formula  space group  system  functional  atomic volume [Å^3/atom]  expt.
KLaTi2O6  Fm-3m  -  PBEsol+U  12.0  -
Ca3SiO  Imma  under uniaxial strain of -0.5% in the [010] direction  SOGGA  20.2  unstrained Ca3SiO (Pnma): volume = 20.98 Å³/atom (diffraction)